{"formula": "SiO2", "sg": "C2", "case": "+2% biaxial strain in the (001) plane", "xc": "HSE06@PBE", "calculated lowest direct band-gap energy E_dir [eV]": 7.316, "lab value": "unstrained SiO2 (P42/mnm): optical gap = 8.75 eV (single crystal, 290 K, optical absorption threshold)"}
{"formula": "Ba2ZrTiO6", "sg": "P4/mmm", "case": "+1.5% uniaxial strain along [110]", "xc": "PBE0", "calculated lowest direct band-gap energy E_dir [eV]": 4.100}
{"formula": "ZnLa₂P₂Te", "sg": "#187", "case": "under biaxial strain of -0.75% in the (0001) plane", "xc": "GGA-PBE", "calculated lowest direct band-gap energy E_dir [eV]": 1.557}
{"formula": "Sr2ZrSnO6", "sg": "I4/m", "case": "-1.6% uniaxial strain along [001]", "xc": "HSE06@PBE", "calculated lowest direct band-gap energy E_dir [eV]": 6.151}
{"formula": "Mg₃Cd₅Te₈", "sg": "#38", "case": "38% unlike-species pairs, Amm2 ordering", "xc": "GLLB-SC", "calculated lowest direct band-gap energy E_dir [eV]": 2.134}
{"formula": "CdS", "sg": "#186", "case": "+1% (101̄0) biaxial strain, out-of-plane dimension fixed", "xc": "HSE", "calculated lowest direct band-gap energy E_dir [eV]": 2.029, "lab value": "unstrained CdS (zincblende, F-43m): band gap = 2.53 eV (300 K, direct)"}
{"formula": "SnGe₃Te₄", "sg": "#12", "xc": "PBE0", "remark": "doubtful: the k-points may have missed a band edge, or a crossing of bands", "calculated lowest direct band-gap energy E_dir [eV]": 0.514}
{"formula": "SnGeO₄", "sg": "#65", "case": "under biaxial strain of -2% in the (001) plane", "xc": "WC", "calculated lowest direct band-gap energy E_dir [eV]": 1.139}
{"formula": "MgZnGe₂O₆", "sg": "#146", "case": "under uniaxial strain of +2.4% in the [112̄0] direction", "xc": "GGA-PBEsol", "calculated lowest direct band-gap energy E_dir [eV]": 2.896}
{"formula": "Ba2SnO4", "sg": "Pnma", "xc": "PBE0@PBE", "calculated lowest direct band-gap energy E_dir [eV]": 5.270}
{"formula": "β-Sb₂O₃", "case": "under biaxial strain of +1.5% in the (001) plane", "xc": "GGA-PBE", "calculated lowest direct band-gap energy E_dir [eV]": 2.089, "lab value": "Sb2O3 (Pccn): optical gap = 3.32 eV (taking the transition as direct, at an unstated temperature, by diffuse reflectance, on a powder)"}
{"formula": "rutile GeO2", "sg": "P42/mnm", "case": "started as rutile", "xc": "GGA-PBEsol", "calculated lowest direct band-gap energy E_dir [eV]": 1.561, "lab value": "band gap = 4.68 eV (rutile)"}
{"formula": "GeSb₂Te₄", "case": "2D form", "xc": "HSE", "calculated lowest direct band-gap energy E_dir [eV]": 0.733}
{"formula": "HfGeSi₄N₈", "sg": "#82", "case": "ε = +1.5% along [001], all other strain components zero", "xc": "HSE06@PBE", "calculated lowest direct band-gap energy E_dir [eV]": 3.828}
{"formula": "wurtzite GaP", "case": "ε = +1.5% along [11̄00], all other strain components zero", "xc": "HSE06@PBE", "calculated lowest direct band-gap energy E_dir [eV]": 1.982, "lab value": "GaP (P63mc): band gap = 2.19 eV (nanostructure, film, 10 K, photoluminescence excitation)"}
{"formula": "InGaO3", "sg": "R32", "case": "+2.4% biaxial strain in the (0001) plane", "xc": "HSE06@PBE", "calculated lowest direct band-gap energy E_dir [eV]": 2.739, "lab value": "unstrained InGaO3 (β-Ga2O3 type, C2/m): band gap = 3.3 eV (approximate)"}
{"formula": "Na₅ClBr₄", "sg": "#139", "xc": "HSE", "calculated lowest direct band-gap energy E_dir [eV]": 5.399}
{"formula": "Cs₂SiP₂", "sg": "#72", "case": "under uniaxial strain of -0.5% in the [010] direction", "xc": "GGA-PBEsol", "calculated lowest direct band-gap energy E_dir [eV]": 1.574}
{"formula": "KH₂N", "sg": "#82", "case": "P = 2 GPa", "xc": "optB88-vdW", "remark": "doubtful: it relaxed to a cell whose proportions differ from the given one's by over 8%", "calculated lowest direct band-gap energy E_dir [eV]": 1.757}
{"formula": "ZnGeN2", "sg": "P3m1", "xc": "HSE", "calculated lowest direct band-gap energy E_dir [eV]": 0.456, "lab value": "ZnGeN2 (Pna21): band gap = 3.4 eV (direct)"}
{"formula": "HgMgSe2", "sg": "P63mc", "xc": "GGA-PBEsol", "calculated lowest direct band-gap energy E_dir [eV]": 0.222}
{"formula": "NaCl-type NaI", "case": "under biaxial strain of +0.8% in the (110) plane", "xc": "HSE06@PBE", "calculated lowest direct band-gap energy E_dir [eV]": 4.590, "lab value": "unstrained NaI (Fm-3m): band gap = 5.9 eV (at an uncertain temperature)"}
{"formula": "KMgYN₂", "sg": "#115", "case": "P = 3 GPa", "xc": "GGA-PBEsol", "calculated lowest direct band-gap energy E_dir [eV]": 1.734}
{"formula": "GeSi₂N₄", "sg": "#6", "case": "under biaxial strain of +3% in the (001) plane", "xc": "HSE06@PBE", "calculated lowest direct band-gap energy E_dir [eV]": 4.677}